Ni2Ga3 in P-3m1 was studied in DFT (r2SCAN), where its crystallographic density Dx equals 7.98 g/cc, its ΔE vs. competing phases equals -41 meV atom⁻¹, its cohesive energy (E_coh) equals 3.99 eV/atom and its DOS at the Fermi level equals 0.26 per eV per atom.
Within DFT (r2SCAN), LiMn4GaAs4 in I-42m is found to have an average volume per atom of 20.8 Å3/atom.
Within DFT (r2SCAN), U3Si2C2 in I4/mmm (remark: the magnetic order is undecided) is found to have a maximum magnetic moment on an individual atom of 2.17 Bohr magnetons and an absolute value of the spin polarization at EF of 78 %.
Within r²SCAN+U, Cs3CoFeO5 in Pm is found to have an average volume per atom of 21.8 Å3/atom.
Within DFT (r2SCAN), KNpO4 in P4/nmm is found to have an average volume per atom of 16.1 Å3/atom.
VBeGe in Pnma was studied in DFT (PBE), where its crystallographic density Dx equals 6.07 g/cc, its ΔE vs. competing phases equals 82 meV atom⁻¹, its cohesive energy (E_coh) equals 4.42 eV/atom and its DOS at the Fermi level equals 0.69 per eV per atom.
K2BiTaO6 in R-3m was studied in DFT (r2SCAN), where its average volume per atom equals 13.5 Å3/atom.
Ba4Fe3PtO12 in Im-3 was studied in DFT (PBE), where its crystallographic density Dx equals 7.16 g/cc, its cohesive energy (E_coh) equals 5.05 eV/atom and its DOS at the Fermi level equals 0.12 per eV per atom.
Within r²SCAN+rVV10, CaZn2P2 in P-3m1 is found to have a crystallographic density Dx of 4.11 g/cc, a ΔE vs. competing phases of -105 meV atom⁻¹ and a cohesive energy (E_coh) of 3.38 eV/atom.
lithium nickel vanadate in Imma (element: Li) was studied in the removal of an element (r²SCAN+U, with a rival that only a learned potential relaxed), in part estimated by learned potentials, where its E_hull of the fully Li-depleted phase (that phase excluded from the hull) equals 115 meV atom⁻¹ and its energy above hull (E_hull) of the Li-free host framework equals 115 meV atom⁻¹.
Within r²SCAN+U, NiTeO4 in I41md is found to have a computed smallest direct gap of 0.45 eV.
Within DFT (r2SCAN), scheelite-type strontium chromate is found to have a magnetization M of 0.00 μB per atom.
silver selenide in I-4m2 was studied in DFT (PBE), where its average volume per atom equals 45.7 Å3/atom. Measurements on Ag2Se (P212121) find a volume of 19.86 Å³/atom (290 K, diffraction).
Within r²SCAN+rVV10, Hg3Se2Cl2 in I213 is found to have a crystallographic density Dx of 7.42 g/cc, a ΔE vs. competing phases of -61 meV atom⁻¹ and a cohesive energy (E_coh) of 2.05 eV/atom. Experimentally, it has a density of 7.65 g/cm³ (cubic, X-ray density).
Sr2Ir3Be in P63/mmc was studied in DFT (r2SCAN), where its average volume per atom equals 18.3 Å3/atom.
TlTiF4 in P4/mmm was studied in DFT (r2SCAN), where its formation enthalpy equals -3.08 eV/atom.
Within DFT (r2SCAN), full-Heusler Li2TlBi is found to have an average volume per atom of 22.9 Å3/atom.
alpha-germanium telluride in R3m was studied in rev-vdW-DF2, where its average volume per atom equals 27.6 Å3/atom. In experiments on GeTe (Fm-3m), the volume is 27.16 Å³/atom (diffraction).
Within DFT (r2SCAN), EuScNbB6 in P6mm is found to have a shear modulus μ of 179.6 GPa and a Young's modulus (Y) of 410 GPa.
Within r²SCAN+rVV10, Cs2NaPrI6 in Fm-3m is found to have a crystallographic density Dx of 4.24 g/cc and a ΔE vs. competing phases of 32 meV atom⁻¹.
Within rev-vdW-DF2, beta-zirconium nitride iodide is found to have a crystallographic density Dx of 6.11 g/cc and a ΔE vs. competing phases of -115 meV atom⁻¹. When ZrNI (FeOCl type, Pmmn) is measured, the density is 5.31 g/cm³ (X-ray density, X-ray powder diffraction).
Li2SiAs2 in I-42d was studied in r²SCAN+rVV10, where its formation enthalpy equals -0.50 eV/atom.
antifluorite rubidium oxide was studied in DFT (r2SCAN), where its average volume per atom equals 25.6 Å3/atom. Experimentally, it has a volume of 25.52 Å³/atom (diffraction).
Within DFT (PBEsol), ordered Mg0.75Zn0.25Pt in P4/mmm is found to have a B of 152 GPa, a shear modulus μ of 68 GPa and a Young's modulus (Y) of 177 GPa.
TiSnO4 in P2/c was studied in DFT (r2SCAN), where its K0 equals 216 GPa.
Mg2ScRuO6 in R3 was studied in DFT (r2SCAN), where its formation enthalpy equals -2.53 eV/atom.
Within DFT (r2SCAN), MnCo2 in P-3m1 is found to have a maximum magnetic moment on an individual atom of 3.40 Bohr magnetons, a net magnetization of 2.37 T, an absolute value of the spin polarization at EF of 50 % and a magnetic energy difference ΔE = E_other − EFM (lowest-energy other order) of 82 meV per magnetic atom.
Within r²SCAN+rVV10, HgIn2Te2 in C2/m is found to have an average volume per atom of 36.1 Å3/atom.
Within hybrid DFT (HSE06), ordered SrHf0.25Ti0.75O3 in Cmmm is found to have an average volume per atom of 12.4 Å3/atom.
Within r²SCAN+rVV10, CoMnPN3 in Cc is found to have a current spin polarization along the optimal direction of 0.0 %, a largest altermagnetic band splitting of 0.00 eV, an average altermagnetic spin splitting of 0.000 eV and an energy of the lowest non-altermagnetic order relative to the lowest altermagnetic order of -68.2 meV per magnetic atom.
Within DFT (PBE), Cs2NaYH6 in Fm-3m is found to have a computed Eg of 2.78 eV.
SrThBr6 in R-3 was studied in r²SCAN+rVV10, where its average volume per atom equals 36.3 Å3/atom.